First-principles data

* NiAgAl4 in P4/mmm: r²SCAN lowest optical phonon at the zone centre (negative if imaginary) 138.2 cm⁻¹
* magnesium orthogermanate in Fd-3m, -2% biaxial strain in the (001) plane: r²SCAN lowest optical phonon at the zone centre (negative if imaginary) 210.4 cm⁻¹, mean electronic relative permittivity 3.152, long-wavelength refractive index (mean over directions) 1.775, birefringence (extraordinary less ordinary index) 0.019 [measured: unstrained Mg2GeO4 (Fd-3m): refractive index 1.769 (powder, at 589 nm, grain immersion in white light)]
* Mg3HgS4 in P-43m, +3% biaxial strain in the (110) plane, other dimensions held: GGA-PBEsol lowest optical phonon at the zone centre (negative if imaginary) 57.48 cm⁻¹, mean electronic relative permittivity 5.180, long-wavelength refractive index (mean over directions) 2.276
* Mg2SiGeBi4 in I-4: PET-OMat-S (machine-learned potential) lowest optical phonon at the zone centre (negative if imaginary) 13.12 cm⁻¹
* H4SnNBr3 in R3: MACE-MPA-0 (machine-learned potential) lowest optical phonon at the zone centre (negative if imaginary) 41.31 cm⁻¹
* MgZnSSe in R3m, +3% biaxial strain in the (10-10) plane, other dimensions held: r²SCAN lowest optical phonon at the zone centre (negative if imaginary) 44.30 cm⁻¹, mean electronic relative permittivity 4.934, long-wavelength refractive index (mean over directions) 2.221
* MgSc2Pd3 in P4/mmm: r²SCAN lowest optical phonon at the zone centre (negative if imaginary) 81.86 cm⁻¹
* BaYAgSe3 in Cmcm: HSE lowest optical phonon at the zone centre (negative if imaginary) 44.59 cm⁻¹
* MgMn2O8 in P-3m1: r²SCAN+D3(BJ) lowest optical phonon at the zone centre (negative if imaginary) -46.38 cm⁻¹
* NbIrZn in P-6m2: r²SCAN lowest optical phonon at the zone centre (negative if imaginary) 53.90 cm⁻¹
* LuH2I in R-3m: optB88-vdW lowest optical phonon at the zone centre (negative if imaginary) 57.94 cm⁻¹
* Ca2Rh3Zn in R-3m: PET-OMat-S (machine-learned potential) lowest optical phonon at the zone centre (negative if imaginary) 85.03 cm⁻¹
* Cu2ZnSnS4 in I-4, -1.2% biaxial strain in the (001) plane: r²SCAN lowest optical phonon at the zone centre (negative if imaginary) 77.58 cm⁻¹, mean lattice thermal conductivity at 300 K 10.59 W/(m K), lattice thermal conductivity across the c axis at 300 K 10.46 W/(m K), lattice thermal conductivity along the c axis at 300 K 10.84 W/(m K), mean lattice thermal conductivity at 300 K with a single isotope of each element 10.73 W/(m K) [measured: unstrained Cu2ZnSnS4 (I-4): thermal conductivity 4.72 W/(m K) (300 K), thermal conductivity 5.1 W/(m K) (single crystal, 295 K, 3-omega method)]
* mercury telluride in P4_2/mnm, +1.5% biaxial strain in the (001) plane, other dimensions held: DFT-LDA lowest optical phonon at the zone centre (negative if imaginary) 19.56 cm⁻¹
* CaAgMgSi2 in I-4m2: r²SCAN lowest optical phonon at the zone centre (negative if imaginary) 113.8 cm⁻¹
* Be4SeTe3 in P-4m2: HSE lowest optical phonon at the zone centre (negative if imaginary) 80.37 cm⁻¹
* Na2TlInI4 in P2/m: r²SCAN lowest optical phonon at the zone centre (negative if imaginary) 25.74 cm⁻¹, mean electronic relative permittivity 4.287, long-wavelength refractive index (mean over directions) 2.071
* W2TaB2 in P4/mbm: HSE lowest optical phonon at the zone centre (negative if imaginary) 84.63 cm⁻¹
* fluorite-type nickel disilicide: optB86b-vdW lowest optical phonon at the zone centre (negative if imaginary) 298.4 cm⁻¹
* MgGaAsO in Pca2_1: GGA-PBEsol lowest optical phonon at the zone centre (negative if imaginary) 67.75 cm⁻¹
* Al4N3P in P-43m: r²SCAN lowest optical phonon at the zone centre (negative if imaginary) 254.8 cm⁻¹, mean lattice thermal conductivity at 300 K 70.29 W/(m K), mean lattice thermal conductivity at 300 K with a single isotope of each element 70.30 W/(m K)
* Cd4HgSe2Te3 in Imm2: HSE lowest optical phonon at the zone centre (negative if imaginary) 23.94 cm⁻¹
* potassium hexafluororuthenate(V) in R-3: SevenNet-l3i5 (machine-learned potential) lowest optical phonon at the zone centre (negative if imaginary) 58.44 cm⁻¹
* La2AgAuIn2Ga4 in C2, -1.6% biaxial strain in the (001) plane: GGA-PBEsol lowest optical phonon at the zone centre (negative if imaginary) 45.51 cm⁻¹